Compound & Space group & Case & Theory & Atomic volume [Å³ per atom] & expt. \\
\hline
Ga$_5$N$_3$As$_2$ & R3m, #160 & at 7.5 GPa & vdW-DF-cx & 15 & - \\
ZrMo$_2$SiC$_4$ & P3m1, #156 & -0.5% biaxial strain in the (10-10) plane & HSE06 hybrid DFT & 13 & - \\
AgInTe2O8 & C2/m & - & r2SCAN meta-GGA & 16 & - \\
Cu2InAlTe2Se2 & P1 & - & DFT (PBEsol) & 25 & - \\
Ti$_2$ZnN & P6$_3$/mmc, #194 & +2% biaxial strain in the (0001) plane & HSE06 hybrid DFT & 13 & - \\
SrZn$_2$F$_6$ & C2/m, #12 & - & SevenNet-l3i5+D3(BJ) (machine-learned potential) & 15 & - \\
Cs2SrRuO6 & Fm-3m & - & HSE06 hybrid DFT & 17 & - \\
Tl$_2$SnZn$_2$Te$_4$ & C2/m, #12 & - & PBEsol+U & 30 & - \\
SbRhF$_6$ & R$\bar{3}$, #148 & - & PET-OMat-S (machine-learned potential) & 16 & - \\
Ti$_3$RuCoCu & P4mm, #99 & - & r2SCAN meta-GGA & 14 & - \\
CsAgTe & P-6m2 & - & r2SCAN+SOC & 38 & - \\
Ir$_3$Al$_5$ & P2/m, #10 & - & PET-MAD-S 1.6 (machine-learned potential) & 16 & - \\
AlBNP & Pmm2, #25 & - & r2SCAN meta-GGA & 11 & - \\
Ti3AuRh2 & P4/mmm & - & PET-OMat-S (machine-learned potential) & 16 & - \\
VTaNbC3 & P4mm & - & SOGGA & 10 & - \\
Pt$_5$Cu$_4$ & I4/mmm, #139 & - & SG4 & 14 & - \\
LiFeHf2O6 & R3 & - & DFT (PBEsol) & 11 & - \\
HfRu$_4$VN$_6$ & P3m1, #156 & - & DFT (PBEsol) & 10 & - \\
Ir$_4$Ga$_4$AlB & C2/m, #12 & - & DFT (PBEsol) & 14 & - \\
HfTi2IrAu2Al3 & Amm2 & - & DFT (PBEsol) & 17 & - \\
MgGa & P$\bar{6}$m2, #187 & - & WC & 19 & MgGa (I41/a): volume = 19.16 Å³/atom (diffraction) \\
8H-SiC & P6$_3$mc, #186 & at 4 GPa & MEAM (force field) & 10 & SiC (8-layer polytype, P63mc) at ambient pressure: volume = 10.34 Å³/atom (diffraction) \\
In$_3$AlAs$_2$Sb$_2$ & Fmm2, #42 & - & DFT (PBEsol) & 30 & - \\
Ta$_2$NiSi$_2$ & Immm, #71 & - & DFT (PBEsol) & 14 & - \\
Cs2KIrO6 & Fm-3m & - & r2SCAN meta-GGA & 18 & - \\
TaNbAs$_2$ & Imm2, #44 & - & optPBE-vdW & 18 & - \\
AlN & F-43m & -1% uniaxial strain along [111] & MACE-MPA-0 (machine-learned potential) & 11 & unstrained AlN (P63mc): volume = 10.43 Å³/atom (diffraction) \\
BaLaTe$_2$ & R$\bar{3}$m, #166 & -1% biaxial strain in the (0001) plane & SevenNet-0 (machine-learned potential) & 39 & - \\
AgZn$_2$GaTe$_4$ & I$\bar{4}$2m, #121 & - & SG4 & 29 & - \\
ZrRhBi & F-43m & +1% biaxial strain in the (001) plane & optB88-vdW & 23 & - \\
α-NaFeO2-type SrHfN2 & R-3m & -2% biaxial strain in the (0001) plane & CHGNet 0.3.0 (machine-learned potential) & 14 & - \\
Ti$_4$P$_5$ & I4/m, #87 & - & DFT (PBEsol) & 16 & - \\